La3FeAl2O9 (P4/mmm), -3% biaxial strain in the (001) plane | DFT-PBEsol | strain normal to the (001) plane 2.299 %
Li2AgAuPd2O4 (Pmm2), under biaxial strain of +1% in the (100) plane | DFT-PBE | energy relative to the unstrained cell 0.856 meV/atom | mean in-plane stress, positive in tension 1.314 GPa
lead zirconium titanium oxide Pb3ZrTi2O9 (Pm), under uniaxial strain of -1% in the [010] direction | MACE-MPA-0+D3(BJ) (machine-learned potential) | energy relative to the unstrained cell 0.542 meV/atom | uniaxial stress, positive in tension -1.241 GPa
In4Al2N3As3 (Pmm2), under biaxial strain of -2% in the (001) plane | DFT-PBEsol | density of states within about 0.4 eV of the Fermi level 0.199 states/eV per atom | mean in-plane stress, positive in tension -1.779 GPa
aluminum scandium tantalum oxide AlScTa2O8 (P2), under uniaxial strain of +3% in the [001] direction | DFT-PBEsol | mean electron mass 1.58 electron masses
β-NaHSO4, under +2.4% shear between [100] and [010] | DFT (r2SCAN) | calculated smallest direct gap 6.542 eV
tantalum vanadium nitride TaV2N3 (I4/mmm) | DFT-PBEsol | volume 9.3 Å³ per atom
intermetallic Ta2WMo2 (Fmmm), under biaxial strain of -1.5% in the (001) plane | rSCAN | density of states within about 0.2 eV of the Fermi level 0.525 states/eV per atom | energy relative to the unstrained cell 9.581 meV/atom | mean in-plane stress, positive in tension -6.314 GPa
ordered Ga0.5Al0.5N (Pmn21) | GW (G₀W₀@PBEsol) | calculated smallest direct gap 4.370 eV
Nb7MoN8 (Pmm2) | PET-OMat-S (machine-learned potential) | lowest optical phonon at the zone centre (negative if imaginary) 128.1 cm⁻¹
zincblende CdTe (F-43m), under uniaxial strain of +1% in the [111] direction | DFT-PBEsol (remark: without LO-TO splitting) | top optical phonon 141 cm⁻¹ [experimental value: unstrained CdTe (F-43m): highest zone-centre phonon = 141 cm⁻¹ (Raman scattering)]
aluminum hydride AlH3 (R-3c), under uniaxial strain of -1% in the [0001] direction | PET-OMAD-S (machine-learned potential) | energy relative to the unstrained cell 0.132 meV/atom | uniaxial stress, positive in tension -0.650 GPa
titanium platinum silicide TiPtSi4 (Amm2) | DFT-PBEsol | volume 14.0 Å³ per atom
calcium magnesium fluoride Ca3MgF8 (Cmmm) | HSE06@PBE | calculated smallest direct gap 8.647 eV
intermetallic Fe3Co2Mn (P-3m1), under biaxial strain of -1% in the (10-10) plane | MEAM (force field) | energy relative to the unstrained cell 2.342 meV/atom | mean in-plane stress, positive in tension -3.213 GPa
yttrium scandium indium nitride YScIn4N6 (Cm) | PET-OMAD-S (machine-learned potential) | shear modulus (Hill average) 40.46 GPa | Young's modulus (Hill average) 109.8 GPa | Poisson's ratio (Hill average) 0.357 | longitudinal speed of sound in a polycrystal 5.517 km/s | transverse speed of sound in a polycrystal 2.598 km/s | elastic Debye temperature 348.1 K